First-principles data

Calculations on HgGeN₂ (P6̄m2) (on the lattice of HgSiN2) with LAK (remark: doubtful) yield a DOS at the Fermi level of 0.413 states/eV per atom.
With GGA-PBE, we obtain for InGaNAs (Pmm2) a DOS at the Fermi level of 0.249 states/eV per atom and an average Fermi velocity of 5.101 10⁵ m/s.
With GGA-PBE, we obtain for AuHgPb8 (C222) (remark: doubtful) a DOS at the Fermi level of 0.388 states/eV per atom.
Calculations on LaYPt₄Pb₄ (P4mm) with GGA-PBE (remark: doubtful) yield a DOS at the Fermi level of 0.553 states/eV per atom.
With GGA-PBEsol, we obtain for NaEuCd₂ (P4/mmm) a DOS at the Fermi level of 0.858 states/eV per atom, a DOS spin polarization near E_F of 6.94 % and a maximum local spin moment of 6.815 μ_B.
With GGA-PBE, we obtain for Ta₂NbN₃ (P6̄2m) (at 8 GPa) a DOS at the Fermi level of 0.118 states/eV per atom.
Calculations on TiS2 (P42/nmc) (at 4 GPa) with GGA-PBE yield a DOS at the Fermi level of 0.021 states/eV per atom.
With rVV10, we obtain for WTiS2Te2 (P3m1) a DOS at the Fermi level of 0.466 states/eV per atom.
With GGA-PBE, we obtain for FeB (Cmcm) a DOS at the Fermi level of 0.772 states/eV per atom, an average Fermi velocity of 2.935 10⁵ m/s, a DOS spin polarization near E_F of -41.57 % and a maximum local spin moment of 1.385 μ_B. Measurements on FeB (Pnma) find an ordered moment of 1.1 μB (for Fe, 4 K, magnetisation).
With vdW-DF-cx, we obtain for CdAuSb (P4/nmm) (at 3 GPa) a DOS at the Fermi level of 0.248 states/eV per atom.
With GGA-PBE, we obtain for BiVO₄ (bismuth orthovanadate) (P4̄m2) (at 20 GPa) a DOS at the Fermi level of 0.811 states/eV per atom.
Calculations on TaInB4 (Pmmm) with GGA-PBEsol yield a DOS at the Fermi level of 0.253 states/eV per atom.
With LDA, we obtain for Ta₂Te₃Se (P3m1) a DOS at the Fermi level of 0.840 states/eV per atom.
Calculations on AuBiO₂ (P4mm) (on the lattice of AgBiO2) with PBE+D3 yield a DOS at the Fermi level of 0.177 states/eV per atom and an average Fermi velocity of 1.982 10⁵ m/s.
With r2SCAN+rVV10, we obtain for IrTe₂ (iridium ditelluride) (P3̄m1) a DOS at the Fermi level of 0.567 states/eV per atom and an average Fermi velocity of 5.940 10⁵ m/s.
With r²SCAN, we obtain for Y2MnCoPb2 (P-4m2) a DOS at the Fermi level of 0.771 states/eV per atom, a DOS spin polarization near E_F of -50.43 % and a maximum local spin moment of 3.816 μ_B.